Simulation summary

TM gives dimolybdenum nitride (Mo<sub>2</sub>N) in P6<sub>3</sub>/mmc a formation energy of -0.35 eV per atom. When Mo2N (I41/amd) is measured, the formation enthalpy is -81.89 kJ/mol (powder, 298 K, combustion calorimetry).
rev-vdW-DF2 gives NbMoGe<sub>2</sub>Si<sub>2</sub> in Amm2 a formation energy of -0.23 eV per atom.